Simulation summary

PET-OMAD-S (machine-learned potential) predicts that PbCd4Se5 in Imm2 (-0.75% biaxial strain in the (010) plane) has a V/N of 29.8 Å³ per atom. vdW-DF gives CrMnP2S6 in C2 a V/N of 21.5 Å³ per atom. PBE+D3(BJ) predicts that MgCdS10 in C2/m has a computed energy gap of 0.69 eV. DFT-LDA predicts that Na3LiZn2S4 in Imm2 (at 10 GPa) has a computed lowest direct band-gap energy E_dir of 1.692 eV. GGA-PBEsol gives sodium potassium nickel fluoride (NaKNiF4) in No. 107 (biaxial ε∥ = +1.2%, (001) plane) a V/N of 14.1 Å³ per atom. PET-OMAD-S+D3(BJ) (machine-learned potential) gives CaMg7Sn4 in P-43m a formation energy per atom of -0.27 eV per atom. GGA-PBEsol predicts that defect chalcopyrite zinc selenogallate has a V/N of 23.5 Å³ per atom. PBE+U predicts that rubidium nickel vanadium fluoride (RbNiVF6) in No. 74 has a net magnetization of 0.00 μB per atom. EAM (force field) predicts that AuAg in Pm (+2.25% shear strain between [010] and [001]) has a strain energy of 0.739 meV atom⁻¹ and a shear stress component of 0.624 GPa. r²SCAN predicts that magnesium copper oxide (Mg4Cu3O7) in No. 166 has a mean density of states in a window of roughly ±0.4 eV centred on EF of 0.419 states/eV per atom. rSCAN predicts that Heusler Ni2MnSn in No. 225 (biaxial ε∥ = -1.6%, (111) plane) has a mean density of states in a window of roughly ±0.2 eV centred on EF of 0.492 states/eV per atom, a ⟨vF⟩ of 5.709 10⁵ m/s, a DOS spin polarization near EF of -22.54 % and a largest on-site spin moment of 3.797 μ_B. DFT-LDA predicts that rock-salt calcium monotelluride in No. 225 has a unit-cell parameter a of 6.221 Å, a crystal density of 4.625 g/cm^3 and an average nearest-neighbor distance of 3.111 Å. In experiments on it, a = 6.345 Å (rocksalt) and the density is 4.33 g/cm³ (B1). GGA-PBE predicts that zeta-dimanganese nitride (under uniaxial strain of +2.4% in the [001] direction, other dimensions fixed) has a net magnetization of 1.41 μB per atom. PET-OMat-S (machine-learned potential) predicts that intermetallic NiCuAl in No. 216 has a formation energy per atom of 0.01 eV per atom. GGA-PBE predicts that SiGe9 in No. 44 has a V/N of 23.6 Å³ per atom. PET-MAD-S 1.6 (machine-learned potential) gives Pt2Pd2GeSi3 in No. 6 (biaxial ε∥ = -0.8%, (001) plane) a strain energy of 1.503 meV atom⁻¹ and an average in-plane stress (tensile positive) of -1.981 GPa. RPBE predicts that intermetallic AlMoCo6 in No. 123 has a net magnetization of 0.52 μB per atom. PBE+U predicts that intermetallic Gd2Ru7Tl2In14 in No. 65 has a net magnetization of 0.57 μB per atom. PBE+D3(BJ) predicts that intermetallic CuAuSn in No. 139 (biaxial ε∥ = -4.5%, (110) plane) has a mean density of states in a window of roughly ±0.2 eV centred on EF of 0.336 states/eV per atom. AM05 predicts that cubic perovskite strontium zirconium trioxide (+3% biaxial strain in (111), no Poisson relaxation) has a computed energy gap of 2.96 eV. r²SCAN gives gallium aluminum arsenide (GaAl3As4) in No. 10 a mean density of states in a window of roughly ±0.2 eV centred on EF of 0.261 states/eV per atom. GGA-PBE gives a 2D sheet of GeSnSe4 (keeping the ZrSnSe4 lattice) an average nearest-neighbor distance of 2.656 Å, an out-of-plane distance between the outermost atoms of 3.083 Å and a mean distance d_avg of the 6 nearest atoms from the Ge site of 2.640 Å. optB88-vdW gives indium gold oxide (InAuO) in No. 28 a mean density of states in a window of roughly ±0.4 eV centred on EF of 0.159 states/eV per atom. DFT-LDA predicts that tetragonal europium(II) titanate (biaxial ε∥ = -1.2%, (001) plane) has a unit-cell parameter a of 5.304 Å, a c-axis lattice parameter of 7.849 Å, a crystal density of 7.455 g/cm^3, an average nearest-neighbor distance of 2.034 Å, a shortest O nearest-neighbour distance of 1.921 Å and a maximum first-shell bond length around oxygen of 1.962 Å. Experiment gives unstrained EuTiO3 (perovskite type, Pm-3m) a density of 6.952 g/cm³ (X-ray cell volume). Experiment gives unstrained EuTiO3 (tetragonal perovskite, I4/mcm) a = 5.519, c = 7.816 Å (100 K, high-resolution powder x-ray diffraction).